Calculated properties

| Formula | Symmetry | Case | experimental value | Method | Remark | Result |
|---|---|---|---|---|---|---|
| AgAl | #6 | Zn dopant on an Ag site (site 3 of 4), biaxial ε_∥ = +1.5% on (001), 6.25% Zn | - | WC | doubtful: differences from other cells or methods may come from unequal k-meshes, smearings or other settings | density of states within about 0.4 eV of the Fermi level 0.334 states/eV per atom |
| TaW2 | Fmmm | neutral W vacancy, under -1.2% of biaxial strain in the (001) plane ({110} on the underlying cubic axes), 36-atom cell | - | PBE | - | density of states within about 0.4 eV of the Fermi level 0.596 states/eV per atom |
| Ga2AlN2P | #156 | C dopant on a N site (site 4 of 4), sublattice concentration 1/12 | - | r2SCAN | - | density of states within about 0.4 eV of the Fermi level 0.057 states/eV per atom |
| Pt3Pd2Ni3Si4 | #6 | - | - | r2SCAN | - | density of states within about 0.4 eV of the Fermi level 0.204 states/eV per atom |
| Ti2TaNbRu4 | #123 | neutral Nb-on-Ru antisite, 32-atom simulation cell | - | PBE | doubtful | density of states within about 0.4 eV of the Fermi level 0.622 states/eV per atom |
| HfNb5N6 | P-6m2 | C substituting for N (site 2 of 3), 16.7% C | - | WC | - | density of states within about 0.4 eV of the Fermi level 0.278 states/eV per atom |
| Li4Mg3Cd | #166 | Au dopant on a Mg site (14-fold site), 16.7% Au doping | - | r2SCAN | - | density of states within about 0.4 eV of the Fermi level 0.348 states/eV per atom |
| GaB2AsSb2 | #156 | Zn dopant on a B site (next to 3 As and 1 Sb), sublattice concentration 1/8 | - | PBE | - | density of states within about 0.4 eV of the Fermi level 0.100 states/eV per atom |
| CuAu-type NaBi | - | neutral vacancy on the Na sublattice, 32-atom simulation cell | - | PBE | - | density of states within about 0.4 eV of the Fermi level 0.427 states/eV per atom |
| InSbTe3 | #2 | neutral Sb-on-Te antisite (next to 3 In, 2 Sb and 1 Te), 30-atom simulation cell | - | PBE+D3(BJ) | - | density of states within about 0.4 eV of the Fermi level 0.354 states/eV per atom |
| cubic Laves phase NbCr2 | - | Mn dopant on a Cr site, sublattice concentration 1/16 | - | PBE | doubtful | density of states within about 0.4 eV of the Fermi level 1.094 states/eV per atom |
| marcasite FeTe2 | #58 | Co dopant on a Fe site, 25% Co doping | - | BLYP | - | density of states within about 0.4 eV of the Fermi level 0.548 states/eV per atom |
| HfZrTiN3 | #156 | neutral vacancy on the Ti sublattice, 24-atom simulation cell | - | optB88-vdW | - | density of states within about 0.4 eV of the Fermi level 0.304 states/eV per atom |
| MnB2 | #191 | - | ordered moment 2.6 μB (powder, for Mn, neutron diffraction) | PBE | not the ground state | density of states within about 0.4 eV of the Fermi level 0.370 states/eV per atom; spin polarisation near the Fermi level 0.22 %; largest spin moment on one atom 1.816 μB |
| CuHf2Sb3 | #115 | Mg dopant on a Cu site, sublattice concentration 1/4 | - | PBE | - | density of states within about 0.4 eV of the Fermi level 0.522 states/eV per atom |
| Au2InGa2 | #194 | Cd dopant on an In site, sublattice concentration 1/6 | - | r2SCAN | - | density of states within about 0.4 eV of the Fermi level 0.321 states/eV per atom |
| InGaSe3 | - | Pb substituting for In in a sheet, 25% Pb | - | rev-vdW-DF2 | - | density of states within about 0.4 eV of the Fermi level 0.136 states/eV per atom |
| Ga4As3N | #215 | - | - | PBEsol | doubtful | density of states within about 0.4 eV of the Fermi level 0.109 states/eV per atom |
| C15 NbCo2 | #227 | neutral vacancy on the Co sublattice, 24-atom simulation cell | - | PBE | doubtful: the average over energy may be far from the value at the Fermi level itself, and can even change the other way | density of states within about 0.4 eV of the Fermi level 1.609 states/eV per atom |
| Ruddlesden–Popper Sr3V2O7 | I4/mmm | N substituting for O (site 3 of 3), 7.14% N | - | LDA | doubtful: the average over energy may be far from the value at the Fermi level itself, and can even change the other way | density of states within about 0.4 eV of the Fermi level 0.269 states/eV per atom |
| TiMoS2Te2 | P3m1 | - | - | LDA | - | density of states within about 0.4 eV of the Fermi level 0.456 states/eV per atom |
| TiMoS4 | #187 | neutral Mo-on-S antisite (next to 3 Mo), 24-atom simulation cell | - | r2SCAN+rVV10 | - | density of states within about 0.4 eV of the Fermi level 0.443 states/eV per atom |
| Mo2GeSi3 | #38 | - | - | r2SCAN | - | density of states within about 0.4 eV of the Fermi level 0.110 states/eV per atom |
| Ta3W2Cr3N4 | P4mm | C substituting for N (next to 5 Ta and 1 W), 25% C | - | PBE | - | density of states within about 0.4 eV of the Fermi level 0.402 states/eV per atom |